First-principles data

r²SCAN linear response, Monte Carlo gives Ni2SeS (space group P-6m2) a Néel temperature from linear-response theory of 639 K.
r²SCAN linear response, Monte Carlo gives CsFeO2 (space group Fd-3m) a Néel temperature from linear-response theory of 1151 K.
r²SCAN linear response, Monte Carlo predicts that KYCo2O5 (space group P4/mmm) has a Néel temperature from linear-response theory of 900 K.
As measured, Fe2O3 (R-3c) has a Néel temperature of 950 K (α, corundum, canted spin structure). r²SCAN linear response, Monte Carlo predicts that hematite (diiron trioxide) has a Néel temperature from linear-response theory of 1039 K.
r²SCAN linear response, Monte Carlo predicts that Ba2CrOsO6 (space group P-6m2) (transition: Néel) has a Néel temperature from linear-response theory of 591 K.
r²SCAN linear response, Monte Carlo predicts that RbRuBr6 (space group R-3m) (transition: Néel) has a Néel temperature from linear-response theory of 70 K.
r²SCAN linear response, Monte Carlo predicts that SrCrO2 (space group P4/mmm) has a Néel temperature from linear-response theory of 594 K.
As measured, CoRh2S4 (Fd-3m) has a Néel temperature of 400 K (spinel). r²SCAN linear response, Monte Carlo gives spinel CoRh2S4 a Néel temperature from linear-response theory of 262 K.
r²SCAN+U linear response, Monte Carlo predicts that Fe2CrO3F3 (space group R-3) (transition: Néel) has a Néel temperature from linear-response theory of 375 K.
In the lab, FeOF (P42/mnm) shows a Néel temperature of 315 K. r²SCAN linear response, Monte Carlo gives iron(III) oxyfluoride (space group Pca21) (transition: Néel) a Néel temperature from linear-response theory of 722 K.
r²SCAN linear response, Monte Carlo predicts that CuFeO(PO4) (space group C2/c) (transition: Néel) has a Néel temperature from linear-response theory of 279 K.
In the lab, Nd2NiO4 (Cmce) shows a Néel temperature of 320 K (for Ni, roughly, of the Ni moments, by neutron diffraction, on a polycrystal). r²SCAN linear response, Monte Carlo predicts that Nd2NiO4 (space group I4/mmm) has a Néel temperature from linear-response theory of 278 K.
PBE linear response, Monte Carlo predicts that RbPdCrF6 (space group Amm2) (transition: Néel) has a Néel temperature from linear-response theory of 167 K.
PBE+U linear response, Monte Carlo predicts that Rb2CoPdF6 (space group P4/mmm) (transition: Néel) has a Néel temperature from linear-response theory of 353 K.
r²SCAN linear response, Monte Carlo gives Ni2MnSe3 (space group P63/mcm) a Néel temperature from linear-response theory of 601 K.
r²SCAN linear response, Monte Carlo predicts that Pb2VTcO6 (space group C2/m) has a Néel temperature from linear-response theory of 435 K.
In experiments on NaFeO2 (Pna21), the Néel temperature is 723 K (β, orthorhombic). r²SCAN linear response, Monte Carlo predicts that beta-sodium ferrite (transition: Néel) has a Néel temperature from linear-response theory of 923 K.
r²SCAN linear response, Monte Carlo predicts that ReSiO4 (space group I41md) (transition: Néel) has a Néel temperature from linear-response theory of 370 K.
r²SCAN+U linear response, Monte Carlo predicts that Ge2VO6 (space group P42/mnm) (transition: Néel) has a Néel temperature from linear-response theory of 22 K.
r²SCAN linear response, Monte Carlo gives CsTcP (space group P4/nmm) a Néel temperature from linear-response theory of 99 K.
r²SCAN linear response, Monte Carlo gives LaAc3Fe4O12 (space group R-3c) a Néel temperature from linear-response theory of 698 K.
Experiment gives BaCoS2 (P4/nmm) a Néel temperature of 290 K (roughly, from the peak in specific heat, on a powder). r²SCAN linear response, Monte Carlo gives BaCoS2 (space group I-42d) a Néel temperature from linear-response theory of 238 K.
r²SCAN linear response, Monte Carlo gives Ac2NiO4 (space group I4/mmm) a Néel temperature from linear-response theory of 240 K.
r²SCAN linear response, Monte Carlo predicts that SrSmFeO4 (space group I4mm) has a Néel temperature from linear-response theory of 401 K.